Simulation summary

formula & space group & case & method & remark & calculated VBM–CBM gap [eV] & expt. \\
\hline
Ag3CuBr4 & R-3m & - & PBE+D3(BJ) & doubtful: the gap is so narrow that the bands may be crossed or inverted & 0.06 & - \\
Zr2VSe6 & - & atomically thin sheet & DFT (PBE) & - & 0.00 & - \\
Cd4HgTe5 & Cm & - & HSE06@PBE & - & 1.10 & Cd4HgTe5 (alloy, F-43m): band gap 1.05 eV (300 K, optical transmission) \\
Ta2NbMoC2 & P3m1 & - & DFT (PBEsol) & - & 0.00 & - \\
Zn3SSe2 & Cmcm & - & DFT (PBEsol) & - & 0.46 & - \\
PbSnO2 & P4/nmm & - & DFT (LDA) & - & 0.64 & - \\
HfTi3O8 & I-42m & - & HSEsol & - & 4.03 & - \\
Ge2SiC & R3m & at 6 GPa & GFN1-xTB (tight binding) & - & 0.00 & - \\
Zr3Ti4N7 & Immm & - & DFT (PBE) & - & 0.00 & - \\
KAlO2 & Fd-3m & - & DFT (LDA) & - & 2.69 & - \\
zinc-blende BP & - & - & AM05 & - & 1.16 & band gap 2.1 eV \\
AlInO3 & R3c & -4.5% [11-20] uniaxial strain & HSE06@PBE & - & 4.31 & - \\
GaS & P63mc & - & r²SCAN+D3(BJ) & - & 1.83 & GaS (P63/mmc): band gap 2.4 eV (approximate) \\
GeSi2N4 & Pm & - & HSE06@PBE & - & 5.24 & - \\
8H-SiC & - & -0.75% [11-20] uniaxial strain & optB86b-vdW & - & 1.74 & unstrained SiC (8H, P63mc): band gap 2.86 eV (indirect, exciton gap) \\
Ba2ZrTiO6 & P4/mmm & -3% biaxial strain in the (110) plane & PBE0 & - & 4.34 & unstrained Ba2ZrTiO6 (alloy, Pm-3m): band gap 3.3 eV (diffuse reflectance) \\
GeSb2S4 & - & atomically thin sheet & hybrid DFT (HSE06) & doubtful: the step to a band edge, which was taken from another method's bands, may not hold here & 0.43 & - \\
Cd5ZnP2BiAs & Amm2 & - & DFT (PBEsol) & - & 0.00 & - \\
Fe2PtPd & P4/mmm & spins ferromagnetic & RPBE & - & 0.00 & - \\
Sc2O3 & Fdd2 & - & PBE+D3(BJ) & - & 2.65 & Sc2O3 (bixbyite, Ia-3): band gap 6.3 eV \\
SnPtS4 & C2/m & (001) in-plane biaxial strain of -1.5% & HSE06@PBE & - & 1.20 & - \\
BiSbSe3 & C2/m & - & r²SCAN+rVV10 & - & 0.36 & - \\
InAl5As6 & Cm & on the lattice of InAl5P6 & DFT (LDA) & - & 1.37 & - \\
TiNi2AuZn2 & P4mm & (100) in-plane biaxial strain of -1.6% & DFT (PBE) & - & 0.00 & - \\